Calculated properties

Calculations on FeCo5 in P4/mmm with vdW-DF-C09 yield a net moment of 1.70 μB per atom.
With DFT (r2SCAN), we obtain for GaFe<sub>6</sub>Ge in P4/mmm a net moment of 1.74 μB per atom.
With MVS, we obtain for PtU<sub>2</sub>C<sub>2</sub>(1 1 0) in I4/mmm (4.9 Å thin film) a net moment of 0.79 μB per atom.
Calculations on MnSc<sub>2</sub>Mg in P4/mmm with DFT (r2SCAN) yield a net moment of 0.47 μB per atom.
With hybrid DFT (HSE06), we obtain for CrCuSrAs<sub>2</sub>(1 0 0) in I-4m2 (4.0 Å thin film) a net moment of 0.60 μB per atom.
With mTASK, we obtain for DyOCl in P4/nmm a net moment of 1.67 μB per atom. As measured, it has a saturation moment per atom of 3.067 μB (tetragonal PbFCl-type, single crystal, in a saturating field, along a, 2 K, magnetometry).
With HISS, we obtain for a (11-20)-cut slab of CuGdO<sub>2</sub> (≈7-Å-thick layer with the outermost Gd substituted by La, indices in the ordered crystal's lattice basis) a net moment of 0.88 μB per atom.
Calculations on Os<sub>2</sub>KCsF<sub>12</sub> in R-3m with hybrid DFT (HSE06) yield a net moment of 0.38 μB per atom.
Calculations on TlGdTe<sub>2</sub>(11-20) in R-3m (8.8 Å thin film) with DFT-PBEsol yield a net moment of 1.75 μB per atom.
With DFT (r2SCAN), we obtain for a (100)-cut slab of NiAgO<sub>2</sub> (≈10-Å-thick layer with the outermost O substituted by Se, indices in the ordered crystal's lattice basis) a net moment of 0.34 μB per atom.
With WC, we obtain for Ga<sub>3</sub>V(1 0 0) in I4/mmm (5.5 Å thin film) (remark: doubtful: the cell may not be fully relaxed) a net moment of 0.16 μB per atom.
Calculations on Mn<sub>2</sub>YB<sub>2</sub> in I4/mmm with mBEEF yield a net moment of 0.70 μB per atom.
Calculations on Co<sub>3</sub>W(1 0 0) in Pmmn (6.1 Å thin film) with DFT (r2SCAN) yield a net moment of 0.64 μB per atom.
Calculations on Ba2CrF6 in Cmce with DFT (r2SCAN) yield a net moment of 0.44 μB per atom.
Calculations on β-FeBiO<sub>3</sub> in Pnma with DFT (LDA) (remark: not the ground state) yield a net moment of 0.59 μB per atom. Experimentally, FeBiO3 (perovskite) has a saturation moment per atom of 0.01 μB (in a saturating field, 5 K, weak ferromagnetism of canted antiferromagnet, epitaxial film, SQUID magnetometry).
With HSE03, we obtain for Cu<sub>3</sub>Ni<sub>2</sub>Pt(0 1 0) in Cm (5.2 Å thin film) a net moment of 0.33 μB per atom.
Calculations on CuMg<sub>4</sub>O<sub>5</sub>(1 1 0) in I4/mmm (8.4 Å thin film) with hybrid DFT (HSE06) yield a net moment of 0.10 μB per atom.
Calculations on Ga<sub>3</sub>ZnPd<sub>2</sub>Ir<sub>4</sub>Fe<sub>2</sub>Ti<sub>4</sub> in Fmm2 with hybrid DFT (HSE06) yield a net moment of 0.25 μB per atom.
Calculations on CoPd<sub>2</sub>K<sub>2</sub>S<sub>4</sub> in Fmmm with HISS yield a net moment of 0.11 μB per atom.
With AM05, we obtain for Al<sub>4</sub>Fe<sub>3</sub>VMn<sub>4</sub>Ti<sub>4</sub> in P-43m (remark: doubtful) a net moment of 0.72 μB per atom.
With DFT-PBEsol, we obtain for Au<sub>2</sub>MnMg(1 1 0) in Fm-3m (4.5 Å thin film) a net moment of 1.05 μB per atom.
With DFT (r2SCAN), we obtain for FeNaO<sub>6</sub>I in P312 a net moment of 0.22 μB per atom.
With DFT-PBEsol, we obtain for Eu<sub>2</sub>PBr(10-10) in R-3m (7.3 Å thin film) a net moment of 3.50 μB per atom.
Calculations on the (11-20) surface of CoNiAl6 in R3m (6.9 Å film) with DFT (r2SCAN) yield a net moment of 0.28 μB per atom.